DFT results

formula & symmetry & case & method & remark & result & expt. \\
\hline
Pb5Se4Te & R-3m & +2% biaxial strain in the (0001) plane, other dimensions held & HSE06 & - & lowest zone-center optical phonon frequency (negative if imaginary) -39.14 cm^-1 & - \\
V2Al3 & C2/m & -2% uniaxial strain along [001] & PBEsol & - & volume per atom 14.1 Å3/atom & - \\
MgCdHg4Te6 & P3m1, #156 & under biaxial strain of +1.5% in the (0001) plane, other dimensions fixed & PET-OMat-S (machine-learned potential) & - & lowest zone-center optical phonon frequency (negative if imaginary) 16.33 cm^-1 & - \\
Ir2Ni & P-3m1 & +1% uniaxial strain along [11-20] & LDA & - & average DOS within approximately ±0.2 eV of the Fermi level 1.330 states/eV per atom; average v_F 3.859 10⁵ m/s; maximum spin magnetic moment on a single atom 0.000 μ_B & - \\
NaLi2MoF6 & R-3, #148 & [0001] axis strained uniaxially by -3% & LC-ωPBE & - & volume per atom 12.1 Å3/atom & - \\
anti-Ruddlesden-Popper Sr4Sb2O & I4/mmm & - & PBEsol & - & bulk elastic modulus 45 GPa & - \\
TaSnSe2 & P-6m2, #187 & - & MACE-MPA-0 (machine-learned potential) & - & lowest zone-center optical phonon frequency (negative if imaginary) 26.41 cm^-1 & - \\
monoclinic germanium arsenide & - & - & PBEsol+D3(BJ) & doubtful: it includes the strain energy of another functional's geometry & ΔE_f 0.01 eV per atom & - \\
rhodium metal & I4/mmm, #139 & - & r²SCAN & - & volume per atom 14.1 Å3/atom & Rh (Fm-3m): volume 13.75 Å³/atom (diffraction) \\
CsCaBr2Cl & Cmmm, #65 & - & PBEsol & - & G_H 11.61 GPa; aggregate Young's modulus Y (VRH) 29.74 GPa; highest Γ-point phonon frequency of the simulation cell 255.1 cm^-1; energy of mixing ΔE_mix (reference states: CsCaCl3 and CsCaBr3, both in space group P4/mbm) 0.981 meV per atom; Poisson's ratio (Voigt–Reuss–Hill average) 0.281; longitudinal wave velocity of the polycrystalline aggregate 3.247 km s⁻¹ & - \\
TiWGe2Si2 & F222, #22 & - & optPBE-vdW & - & average DOS within approximately ±0.4 eV of the Fermi level 0.374 states/eV per atom & - \\
Ba2GaTe4 & P2_1/m, #11 & - & PET-OMat-S (machine-learned potential) & - & G_H 13.03 GPa; aggregate Young's modulus Y (VRH) 32.99 GPa; highest Γ-point phonon frequency of the simulation cell 208.8 cm^-1; Poisson's ratio (Voigt–Reuss–Hill average) 0.266; longitudinal wave velocity of the polycrystalline aggregate 2.771 km s⁻¹; polycrystalline transverse sound velocity 1.564 km s⁻¹ & - \\